Calculated properties

| Compound | Symmetry | Method | Remark | Result | experiment |
|---|---|---|---|---|---|
| intermetallic WPt6Al6 | No. 8 | PET-OMat-S (machine-learned potential) | - | G_Hill 56.85 GPa; Young's modulus E in the Hill approximation 150.8 GPa; ν (Hill average) 0.326; speed of sound (longitudinal, polycrystalline) 4.312 km s⁻¹; transverse sound velocity v_t of the polycrystalline aggregate 2.190 km s⁻¹; Debye temperature derived from elastic moduli 288.0 K | - |
| LiNbO3-type magnesium metasilicate | - | MACE-MPA-0 (machine-learned potential) | - | G_Hill 133.8 GPa; Young's modulus E in the Hill approximation 332.8 GPa; elastic stiffness c11 447.0 GPa; elastic stiffness c12 151.6 GPa; elastic stiffness c13 99.83 GPa; elastic stiffness c33 367.5 GPa | MgSiO3 (Pnma): shear modulus = 172.9 GPa (polycrystal, Brillouin scattering); MgSiO3 (phase not stated): Young's modulus = 90 GPa (ceramic) |
| tin silicide SnSi9 | No. 44 | PET-OMat-S (machine-learned potential) | - | G_Hill 52.94 GPa; Young's modulus E in the Hill approximation 129.8 GPa; ν (Hill average) 0.226; empirical-model Hv 7.994 GPa; speed of sound (longitudinal, polycrystalline) 7.246 km s⁻¹; transverse sound velocity v_t of the polycrystalline aggregate 4.311 km s⁻¹ | - |
| ScGaAlN3 | P3m1 | PET-MAD-S 1.6 (machine-learned potential) | - | G_Hill 149.2 GPa; Young's modulus E in the Hill approximation 369.7 GPa; elastic stiffness c11 484.2 GPa; elastic stiffness c12 140.1 GPa; elastic stiffness c13 85.59 GPa; elastic stiffness c33 534.4 GPa | - |
| HfZrGe2O8 | No. 21 | MACE-MPA-0 (machine-learned potential) | - | G_Hill 58.41 GPa; Young's modulus E in the Hill approximation 156.9 GPa; ν (Hill average) 0.343; speed of sound (longitudinal, polycrystalline) 6.456 km s⁻¹; transverse sound velocity v_t of the polycrystalline aggregate 3.153 km s⁻¹; Debye temperature derived from elastic moduli 450.9 K | - |
| intermetallic TaMoIr3Co3 | No. 38 | MACE-MPA-0 (machine-learned potential) | - | G_Hill 132.5 GPa; Young's modulus E in the Hill approximation 344.8 GPa | - |
| chromium gallium aluminum boride Cr4GaAlB4 | No. 65 | MACE-MPA-0 (machine-learned potential) | - | G_Hill 144.9 GPa; Young's modulus E in the Hill approximation 356.8 GPa | - |
| scandium indium nitride Sc2InN3 | No. 71 | PBEsol | - | G_Hill 127.4 GPa; Young's modulus E in the Hill approximation 315.3 GPa | - |
| SiGe | No. 164 | GFN1-xTB (tight binding) | - | G_Hill 37.22 GPa; Young's modulus E in the Hill approximation 95.97 GPa; elastic stiffness c11 130.8 GPa; elastic stiffness c12 54.19 GPa; elastic stiffness c13 42.07 GPa | - |
| scandium indium nitride ScInN2 | No. 156 | MACE-MPA-0 (machine-learned potential) | - | G_Hill 44.62 GPa; Young's modulus E in the Hill approximation 118.0 GPa; elastic stiffness c11 187.0 GPa; elastic stiffness c12 96.30 GPa; elastic stiffness c13 73.37 GPa; elastic stiffness c33 146.8 GPa | - |
| AgCrS2 | R3m | PBE | - | G_Hill 28.64 GPa; Young's modulus E in the Hill approximation 76.58 GPa; elastic stiffness c11 115.2 GPa; elastic stiffness c12 45.37 GPa; elastic stiffness c13 59.52 GPa; elastic stiffness c33 160.0 GPa | - |
| magnesium zinc oxide Mg3ZnO4 | No. 221 | MACE-MPA-0 (machine-learned potential) | - | G_Hill 99.90 GPa; Young's modulus E in the Hill approximation 247.1 GPa; energy per atom referenced to the P3m1 structure -33.73 meV atom⁻¹; ν (Hill average) 0.237; speed of sound (longitudinal, polycrystalline) 8.218 km s⁻¹; transverse sound velocity v_t of the polycrystalline aggregate 4.826 km s⁻¹ | - |
| magnesium tin oxide Mg4SnO5 | No. 166 | MACE-MPA-0 (machine-learned potential) | - | G_Hill 55.47 GPa; Young's modulus E in the Hill approximation 146.6 GPa; elastic stiffness c11 249.0 GPa; elastic stiffness c12 87.31 GPa; elastic stiffness c13 66.82 GPa; elastic stiffness c33 294.8 GPa | - |
| cubic caesium cadmium chloride | No. 221 | r²SCAN | - | G_Hill 17.19 GPa; Young's modulus E in the Hill approximation 44.44 GPa; elastic stiffness c11 64.07 GPa; elastic stiffness c12 21.64 GPa; elastic stiffness c44 14.92 GPa | - |
| tantalum tungsten nitride TaW2N3 | No. 8 | MACE-MPA-0 (machine-learned potential) | - | G_Hill 157.8 GPa; Young's modulus E in the Hill approximation 418.9 GPa; ν (Hill average) 0.328; speed of sound (longitudinal, polycrystalline) 6.200 km s⁻¹; transverse sound velocity v_t of the polycrystalline aggregate 3.140 km s⁻¹; Debye temperature derived from elastic moduli 483.0 K | - |
| aluminum indium gallium oxide Al2InGaO6 | No. 146 | PBEsol | - | G_Hill 101.3 GPa; Young's modulus E in the Hill approximation 262.0 GPa; elastic stiffness c11 383.2 GPa; elastic stiffness c12 168.1 GPa; elastic stiffness c13 118.1 GPa | - |
| C7Si5 | C2 | PET-MAD-S 1.6 (machine-learned potential) | - | G_Hill 193.3 GPa; Young's modulus E in the Hill approximation 455.3 GPa; ν (Hill average) 0.178; empirical-model Hv 29.19 GPa; speed of sound (longitudinal, polycrystalline) 12.39 km s⁻¹; transverse sound velocity v_t of the polycrystalline aggregate 7.753 km s⁻¹ | - |
| Li6SiWSe8 | No. 111 | PET-OMAD-S (machine-learned potential) | - | G_Hill 2.89 GPa; Young's modulus E in the Hill approximation 7.82 GPa; elastic stiffness c11 21.02 GPa; elastic stiffness c12 3.26 GPa; elastic stiffness c13 2.08 GPa; elastic stiffness c33 21.90 GPa | - |
| Mg2SnSiO6 | No. 146 | SevenNet-0 (machine-learned potential) | - | G_Hill 78.89 GPa; Young's modulus E in the Hill approximation 202.9 GPa; elastic stiffness c11 319.9 GPa; elastic stiffness c12 137.2 GPa; elastic stiffness c13 76.00 GPa; elastic stiffness c33 237.5 GPa | - |
| fcc titanium | - | PET-OMat-S (machine-learned potential) | - | G_Hill 34.21 GPa; Young's modulus E in the Hill approximation 90.47 GPa; elastic stiffness c11 115.5 GPa; elastic stiffness c12 69.55 GPa; elastic stiffness c44 44.69 GPa; ν (Hill average) 0.322 | Ti (P63/mmc): shear modulus = 45 GPa (polycrystal, 298 K, commercial purity, grade 1, typical, torsion), Young's modulus = 103 GPa; Ti (α (hcp), P63/mmc): Poisson's ratio = 0.33 (293 K) |
| cobalt chromium telluride CoCrTe4 | No. 14 | PET-OMat-S (machine-learned potential) | - | G_Hill 55.67 GPa; Young's modulus E in the Hill approximation 135.6 GPa; ν (Hill average) 0.217; speed of sound (longitudinal, polycrystalline) 4.465 km s⁻¹; transverse sound velocity v_t of the polycrystalline aggregate 2.683 km s⁻¹; Debye temperature derived from elastic moduli 314.2 K | - |
| intermetallic TaCo2Al | No. 123 | SevenNet-l3i5 (machine-learned potential) | doubtful: it relaxed to a cell whose proportions differ from the given one's by over 8% | G_Hill 54.28 GPa; Young's modulus E in the Hill approximation 150.9 GPa; elastic stiffness c11 308.5 GPa; elastic stiffness c12 162.6 GPa; elastic stiffness c13 215.8 GPa; elastic stiffness c33 254.6 GPa | - |
| copper indium scandium oxide Cu2InScO4 | No. 164 | MACE-MPA-0 (machine-learned potential) | - | G_Hill 36.16 GPa; Young's modulus E in the Hill approximation 98.80 GPa; elastic stiffness c11 175.5 GPa; elastic stiffness c12 71.13 GPa; elastic stiffness c13 86.02 GPa; elastic stiffness c33 316.2 GPa | - |
| magnesium manganese sulfide MgMnS2 | No. 115 | PET-OMat-S (machine-learned potential) | - | G_Hill 18.69 GPa; Young's modulus E in the Hill approximation 50.62 GPa; max. Γ phonon freq. (computed cell) 329.9 cm-1; ν (Hill average) 0.354; speed of sound (longitudinal, polycrystalline) 5.592 km s⁻¹; transverse sound velocity v_t of the polycrystalline aggregate 2.659 km s⁻¹ | - |
| mercury zinc sulfide HgZnS2 | No. 156 | Stillinger-Weber (force field) | - | G_Hill 27.97 GPa; Young's modulus E in the Hill approximation 75.65 GPa; elastic stiffness c11 129.4 GPa; elastic stiffness c12 66.76 GPa; elastic stiffness c13 62.34 GPa; elastic stiffness c33 127.4 GPa | - |
| zinc-blende GaSb | F-43m | PBE | - | G_Hill 28.36 GPa; Young's modulus E in the Hill approximation 69.69 GPa; elastic stiffness c11 69.87 GPa; elastic stiffness c12 29.26 GPa; elastic stiffness c44 35.47 GPa; ν (Hill average) 0.229 | shear modulus = 34 GPa (polycrystal, 298 K), Young's modulus = 85 GPa (polycrystal, 298 K), C11 = 88.39 GPa (298 K, ultrasonic wave velocities), C12 = 40.4 GPa (ZnS type, single crystal, adiabatic), C44 = 43.22 GPa (single crystal, 300 K), Poisson's ratio = 0.31 (zincblende) |
| yttrium aluminum nitride YAl4N5 | No. 166 | SevenNet-0 (machine-learned potential) | - | G_Hill 80.83 GPa; Young's modulus E in the Hill approximation 216.7 GPa; elastic stiffness c11 347.4 GPa; elastic stiffness c12 176.7 GPa; elastic stiffness c13 110.6 GPa; elastic stiffness c33 565.2 GPa | - |
| Ga5P2As2Sb | No. 44 | GFN1-xTB (tight binding) | - | G_Hill 29.67 GPa; Young's modulus E in the Hill approximation 76.62 GPa; ν (Hill average) 0.291; empirical-model Hv 4.481 GPa; speed of sound (longitudinal, polycrystalline) 4.648 km s⁻¹; transverse sound velocity v_t of the polycrystalline aggregate 2.523 km s⁻¹ | - |
| scandium gallium nitride Sc3GaN4 | No. 221 | PET-OMAD-S (machine-learned potential) | - | G_Hill 152.1 GPa; Young's modulus E in the Hill approximation 362.1 GPa; elastic stiffness c11 383.2 GPa; elastic stiffness c12 100.8 GPa; elastic stiffness c44 159.8 GPa; ν (Hill average) 0.190 | - |
| RuNiAl2 | Fm-3m | MACE-MPA-0 (machine-learned potential) | - | G_Hill 90.52 GPa; Young's modulus E in the Hill approximation 235.4 GPa; elastic stiffness c11 273.8 GPa; elastic stiffness c12 157.9 GPa; elastic stiffness c44 122.0 GPa; ν (Hill average) 0.300 | - |
| platinum diarsenide | No. 205 | MACE-MPA-0 (machine-learned potential) | - | G_Hill 71.36 GPa; Young's modulus E in the Hill approximation 183.2 GPa; elastic stiffness c11 261.7 GPa; elastic stiffness c12 81.17 GPa; elastic stiffness c44 60.94 GPa; ν (Hill average) 0.284 | - |
| intermetallic CuIr | No. 164 | MACE-MPA-0 (machine-learned potential) | - | G_Hill 92.02 GPa; Young's modulus E in the Hill approximation 243.6 GPa; elastic stiffness c11 426.6 GPa; elastic stiffness c12 195.1 GPa; elastic stiffness c13 140.8 GPa; elastic stiffness c33 310.9 GPa | - |